N12 run on Lu2Al3P3S3 (Pmm2) finished: V/N = 24.2 Å³ per atom
DFT (PBEsol) run on lead orthostannate (I4/mmm, No. 139), at 3 GPa finished: average electron effective mass = 0.40 m_0
HISS run on Ga4Ti2Hf (Immm, No. 71), at 16 GPa finished: calculated Eg = 0.00 eV
HSE06+D3(BJ) run on Te4As3PO2 (Cm, No. 8) finished: average electron effective mass = 0.24 m_0
hybrid DFT (HSE06) run on PbSn2Ti3Zr3 (P-62m, No. 189) finished: calculated Eg = 0.00 eV
DFT (LDA) run on SnMnSe4 (P2/m, No. 10), spins 90° spiral finished: net spin moment = 0.00 μB/atom
DFT (r2SCAN) run on Sc4CSb2 (I4/mmm, No. 139) finished: K0 = 84 GPa
hybrid DFT (HSE06) run on PdSr2H4 (I4/mmm, No. 139) finished: calculated Eg = 1.33 eV
DFT (r2SCAN) run on RuAl2 (Fm-3m) finished: V/N = 16.4 Å³ per atom
rMS-RPBEl run on Ni5GaAs (P4/mmm) finished: V/N = 11.9 Å³ per atom
PET-OMat-S (machine-learned potential) run on TlZnAgPd (F-43m, No. 216) (remark: without LO-TO splitting) finished: highest optical phonon frequency at Γ = 119 cm⁻¹
MS-PBEl run on 2Ha-tantalum(IV) selenide, +2.4% uniaxial strain along [1-100] finished: DOS within ~0.2 eV of EF = 0.788 states/eV per atom
DFT (r2SCAN) run on CuYBaS3 (Cmcm, No. 63) finished: heat of formation = -2.01 eV/atom
HSE06+D3 run on alpha-selenium(IV) oxide finished: calculated smallest direct gap = 5.474 eV
DFT (r2SCAN) run on In2Co (Fddd, No. 70) finished: V/N = 18.0 Å³ per atom; vs measured: volume 18.46 Å³/atom (diffraction)
hybrid DFT (HSE06) run on PbSiGe2 (Pmm2, No. 25) finished: V/N = 26.1 Å³ per atom
rVV10 run on CCl3F3Si (C2/m, No. 12) finished: direction-averaged hole mass mh (harmonic mean) = 2.442 m_0
DFT (r2SCAN) run on AuTa4C2As (P-6m2, No. 187), +1.6% biaxial strain in the (0001) plane, other dimensions held finished: average nearest-neighbor distance = 2.359 Å, smallest first-neighbour distance of tantalum = 2.205 Å, maximum distance from Ta to its first-shell neighbors = 2.240 Å
PBEsol+D3 run on tetrafluoroethene (P2_1/c, No. 14), at 2 GPa finished: calculated Eg = 4.94 eV
TASK run on MgNa2SiS4 (I-42m, No. 121) finished: average electron effective mass = 0.67 m_0
DFT (PBEsol) run on Sc2O2Se (P-3m1, No. 164) (remark: without LO-TO splitting) finished: highest optical phonon frequency at Γ = 496 cm⁻¹
DFT (r2SCAN) run on Sn2Ag2Au (Pmma, No. 51) finished: DOS within ~0.2 eV of EF = 0.316 states/eV per atom
hybrid DFT (HSE06) run on PdFeTi2Sb2 (I-42d, No. 122), at 2.5 GPa finished: calculated Eg = 1.16 eV
r²SCAN+D3(BJ) run on HSbSe2 (C2/m, No. 12) finished: calculated Eg = 0.91 eV
DFT (r2SCAN) run on tricobalt nitride (P6_322, No. 182), no spin finished: DOS within ~0.2 eV of EF = 1.662 states/eV per atom, relative energy (reference: run with ferromagnetic initial moments) = 157.7 meV per Co atom
r²SCAN+rVV10 run on Tl2PbCaSe2Br2 (R3m, No. 160) finished: direction-averaged hole mass mh (harmonic mean) = 0.396 m_0
LAK run on GaScBr6 (Fm-3m, No. 225) (remark: doubtful) finished: direction-averaged hole mass mh (harmonic mean) = 1.108 m_0
DFT (r2SCAN) run on Ga2Hf3 (P4/mbm, No. 127), on the lattice of Hf3Si2 finished: calculated Eg = 0.00 eV
TM run on Cd5TaSc4 (P4/mmm, No. 123) (remark: doubtful: the cell isn't fully relaxed) finished: DOS within ~0.2 eV of EF = 0.881 states/eV per atom
BEEF-vdW run on ZrTiS2Se2 (C2/m, No. 12) finished: DOS within ~0.2 eV of EF = 0.102 states/eV per atom
DFT (LDA) run on Al4CdSb4Se (R3m, No. 160), +2.4% uniaxial strain along [11-20] finished: direction-averaged hole mass mh (harmonic mean) = 0.171 m_0
r²SCAN+D3(BJ) run on C5H5BrClN (Pca2_1, No. 29) (remark: doubtful) finished: direction-averaged hole mass mh (harmonic mean) = 4.459 m_0